Calculated properties

According to hybrid DFT (HSE06), Hg3Ti2O7 in Cmc21 has a calculated band gap of 2.15 eV. At the DFT (r2SCAN) level, Li₃Mg₈Ag(441̄) in C2/m, No. 12 shows a work function of 3.28 eV. According to Boltzmann equation in the hybrid HSE06, MgFeCrO4 in Imma (temperature: 300) (remark: without scattering by spins) has a mean lattice thermal conductivity at 300 K by the Boltzmann equation in HSE06 of 30.80 W/(m K), a lattice thermal conductivity in its worst direction at 300 K by the Boltzmann equation in HSE06 of 29.88 W/(m K) and a ratio of the best direction's lattice thermal conductivity to the worst's at 300 K by the Boltzmann equation in HSE06 of 1.08. According to G0W0 with spin-orbit coupling, zircon-type lutetium vanadate in I4₁/amd, No. 141 has a calculated band gap of 5.15 eV. Experiment gives it a band gap of 3.79 eV (normal-incidence reflectance maximum). According to r2SCAN+rVV10, In₅SnSb₃Te in P1, No. 1 has a density of 5.59 g/cm³, an energy above competing phases of 11 meV/atom and a cohesive energy of 2.94 eV/atom. At the r2SCAN's bands fitted to HSE06's (with spin-orbit coupling) level, greenockite (cadmium monosulfide) shows a band gap of the bands used, in HSE06 with spin-orbit coupling of 2.21 eV. According to DFT (r2SCAN), YNi₃ZnAl in P2/m, No. 10 has a ratio of the second-greatest to the greatest of the three principal plasma energies of 0.86, a share of sunlight that a flat surface absorbs of 35 %, a transmittance of daylight through a film 10 nm thick of 30 %, a plasmonic quality −ε1/ε2 at 633 nm of 0.44, a reflectance at 633 nm of 60 % and a contrast of the reflectance between polarisations at 633 nm of 16 points. At the Boltzmann equation in r2SCAN+rVV10 level, berndtite (stannic sulfide) in P3̄m1, No. 164 shows a share of the lattice thermal conductivity that is tunnelling between modes at 300 K by the Boltzmann equation in r2SCAN of 0.75 %, a ratio of the best direction's lattice thermal conductivity to the worst's at 300 K by the Boltzmann equation in r2SCAN of 7.02, a lattice thermal conductivity in its worst direction at 300 K by the Boltzmann equation in r2SCAN of 2.30 W/(m K), a mean width of the phonons, as a share of their frequency, at 300 K by the Boltzmann equation in r2SCAN of 1.90 % and a mean lattice thermal conductivity at 300 K by the Boltzmann equation in r2SCAN of 11.51 W/(m K). Experiment gives SnS2 (P-3m1) a thermal conductivity of 3.45 W/(m K) (nanostructure, 16 nm, in the basal plane, 295 K, microfabricated thermoelectric measurement platform). At the DFT (r2SCAN) level, MgSnP2 in I-42d shows a bulk modulus of 63 GPa. At the r2SCAN+rVV10 level, CuMgInTe₃ in I4̄2d, No. 122 shows a net magnetic moment of 0.00 μB per atom. At the DFT (PBEsol) level, Ir₂Si in Pnma, No. 62 shows a net magnetic moment of 0.00 μB per atom. At the DFT (r2SCAN) level, ScTe₅(100) in P1̄, No. 2 shows a surface energy of 0.04 J/m². According to a photodiode's simulation (drift-diffusion, with HSE06's gap and AMSET on r2SCAN's bands), Mg₅CdS₆ in P31m, No. 157 (wavelength: 355, thickness: 2000, diameter: 80, bias: 5, gap: HSE06, bands: semilocal) (remark: for evenly absorbed light, since the calculation absorbs none) has a photodiode bandwidth of 0.84 GHz and a saturation current density of 131.4 A/cm². At the r2SCAN+rVV10 level, As₃TeSe₂ in P3̄m1, No. 164 shows a bulk modulus of 41 GPa. According to r2SCAN+rVV10, NaCl-type barium monosulfide has a net magnetic moment of 0.00 μB per atom. At the DFT (r2SCAN) level, InAlSb₂ in P4̄m2, No. 115 shows a lattice thermal conductivity along a at 300 K by the Boltzmann equation in r2SCAN of 18.46 W/(m K), a lattice thermal conductivity along b at 300 K by the Boltzmann equation in r2SCAN of 18.46 W/(m K), a lattice thermal conductivity along c at 300 K by the Boltzmann equation in r2SCAN of 14.26 W/(m K), a free path beyond which half of the heat is carried at 300 K by the Boltzmann equation in r2SCAN of 228.1 nm, a mean lattice thermal conductivity with one isotope of each element at 300 K by the Boltzmann equation in r2SCAN of 17.20 W/(m K) and a share of the heat-carrying phonons' scattering that is by four-phonon collisions at 300 K by the Boltzmann equation in r2SCAN of 15.9 %. According to DFT (r2SCAN), YSi₂ (yttrium disilicide) in P6/mmm, No. 191 has a ratio of the second-greatest to the greatest of the three principal plasma energies of 1, a share of sunlight that a flat surface absorbs of 30 %, a plasmonic quality −ε1/ε2 at 1064 nm of 0.30, a reflectance at 1064 nm of 67 % and a contrast of the reflectance between polarisations at 1064 nm of 17 points. According to linear response in r2SCAN, Sc2Os12P7 in P-6 has an electron-phonon coupling λ of 0.49. At the r2SCAN's bands fitted to HSE06's (with spin-orbit coupling) level, Ba₃W₂O₉ in R3̄c, No. 167 (temperature: 900, bands: hse06, doping: 19) shows a band gap of the bands used, in HSE06 with spin-orbit coupling, negative for an overlap of 4.98 eV. At the DFT (r2SCAN) level, Ba3V2O8 in R-3m shows a formation energy of -3.15 eV per atom. According to DFT (PBEsol), CuCd2InS4 in I-42m has a net magnetic moment of 0.00 μB per atom. According to DFT (r2SCAN), Mn₃PaO₆ in P1, No. 1 has a lowest optical vibration at Γ of 127 cm⁻¹. According to DD-r2SCANH with spin-orbit coupling, CsAgO in I4/mmm has a calculated band gap of 3.86 eV. At the r2SCAN+rVV10 level, the (101) surface of In4Se in I4/m (remark: perhaps lowered by a distortion) shows a surface energy of 0.42 J/m². At the DFT (r2SCAN) level, Ta₂Nb₂AuC₃ in P6₃/mmc, No. 194 shows a formation energy of -0.59 eV per atom. According to DFT (r2SCAN), AlHf₃N₄(310) in Pm3̄m, No. 221 has a surface energy of 1.21 J/m². At the DFT (r2SCAN) level, LiCaAl₃N₄(110) in I4₁/a, No. 88 shows a surface energy of 1.86 J/m². At the HSEsol level, BaBi2Nb2O9 in Cmc21 shows a calculated band gap of 3.50 eV. Measurements on BaBi2Nb2O9 (I4/mmm) find a band gap of 3.3 eV (powder, UV-visible absorption edge). At the r2SCAN+DMFT at 600 K with a fixed double counting level, MnAu₄ in I4/m, No. 87 shows a daylight transmittance of a metal's 10 nm film by DMFT of 26 %, a paramagnet's gap in DMFT's optics of 0.0 eV, a weight of the conductivity under 0.5 eV by DMFT, as a share of the bands' of 147 %, an absorption coefficient at 5000 nm by DMFT of 34.1 per μm, a reflectance at 5000 nm by DMFT of 87 % and a solar absorptance of a flat surface by DMFT of 30.7 %. According to DFT (r2SCAN), Ni4AlSi3 in R3 has a shear modulus of 77 GPa and a Young's modulus of 204 GPa. At the DFT (r2SCAN) level, Ba₂YAg₅S₆ in C2/m, No. 12 shows a shear modulus of 23 GPa and a Young's modulus of 62 GPa. At the r2SCAN+rVV10 level, Rb₅AuI₄ in I4/mmm, No. 139 shows a volume of 47.2 Å³ per atom.